Simulation summary

geikielite (MgTiO3) (space group R-3)
functional: MS2
isotropic shear modulus: 94.7 GPa
isotropic Young's modulus: 242 GPa
isotropic Poisson's ratio: 0.276
elastic constant C11: 345 GPa
elastic constant C12: 145 GPa
elastic constant C13: 93.4 GPa

cubic rubidium tetrahydridoborate (space group F-43m)
functional: rev-vdW-DF2
isotropic shear modulus: 8.58 GPa
isotropic Young's modulus: 21.6 GPa
isotropic Poisson's ratio: 0.256
elastic constant C11: 37.1 GPa
elastic constant C12: 3.6 GPa
elastic constant C13: 3.6 GPa

γ-Ge3N4 (space group Fd-3m)
functional: MS2
isotropic shear modulus: 176 GPa
isotropic Young's modulus: 430 GPa
isotropic Poisson's ratio: 0.217
elastic constant C11: 403 GPa
elastic constant C12: 178 GPa
elastic constant C13: 178 GPa
measured: shear modulus 141 GPa (γ, spinel, nanoindentation)

Co3O4 (space group Fd-3m)
functional: r2SCAN+D3
remark: D3 may have made this false
isotropic shear modulus: 89.0 GPa
isotropic Young's modulus: 237 GPa
isotropic Poisson's ratio: 0.331
elastic constant C11: 321 GPa
elastic constant C12: 191 GPa
elastic constant C13: 191 GPa
measured: shear modulus 83.7 GPa (polycrystal, 295 K, resonant ultrasound spectroscopy), Young's modulus 219 GPa (polycrystal, 295 K, resonant ultrasound spectroscopy), Poisson's ratio 0.308 (polycrystal, 295 K, resonant ultrasound spectroscopy)

gallium monoarsenide
functional: HSE06 hybrid DFT
isotropic shear modulus: 47.6 GPa
isotropic Young's modulus: 117 GPa
isotropic Poisson's ratio: 0.230
elastic constant C11: 117 GPa
elastic constant C12: 50.0 GPa
elastic constant C13: 50.0 GPa
measured: shear modulus 46.6 GPa, Young's modulus 117 GPa, Poisson's ratio 0.24, C11 120 GPa, C12 53.8 GPa (cubic, single crystal)

akimotoite (magnesium metasilicate) (space group R-3)
functional: PBE+D3
isotropic shear modulus: 125 GPa
isotropic Young's modulus: 310 GPa
isotropic Poisson's ratio: 0.241
elastic constant C11: 434 GPa
elastic constant C12: 143 GPa
elastic constant C13: 77.3 GPa
measured: shear modulus 132 GPa (ilmenite, 298 K, Voigt-Reuss-Hill average), Poisson's ratio 0.24 (akimotoite), C11 472 GPa (ilmenite, single crystal), C12 168 GPa (ilmenite structure, 298 K), C13 70 GPa (ilmenite, single crystal); MgSiO3 (phase not stated): Young's modulus 90 GPa (ceramic)

rhodochrosite (manganous carbonate)
functional: vdW-DF3-opt2
isotropic shear modulus: 45.8 GPa
isotropic Young's modulus: 120 GPa
isotropic Poisson's ratio: 0.312
elastic constant C11: 209 GPa
elastic constant C12: 88.3 GPa
elastic constant C13: 71.1 GPa
measured: C11 224 GPa (Brillouin scattering), C12 93 GPa (Brillouin scattering), C13 76 GPa (Brillouin scattering)

cadmium orthosilicate (space group Fddd)
functional: r2SCAN+D3
isotropic shear modulus: 46.3 GPa
isotropic Young's modulus: 125 GPa
isotropic Poisson's ratio: 0.345
elastic constant C11: 205 GPa
elastic constant C12: 74.1 GPa
elastic constant C13: 139 GPa